Calculated properties

rock salt BrLi (#225) by GGA-PBEsol => V/N 19.8 Å^3/atom; vs measured: volume 20.81 Å³/atom (diffraction)
rhombohedral BiGeMgP (#160) by GGA-PBE => V/N 26.3 Å^3/atom
orthorhombic ordered GaAs₀.₂Sb₀.₈ (#44) by GGA-PBE => V/N 28.7 Å^3/atom
tetragonal ordered Sc₀.₂₅In₀.₂₅Al₀.₅N (#82), -2.4% uniaxial strain along [001] by GGA-PBEsol => V/N 12.4 Å^3/atom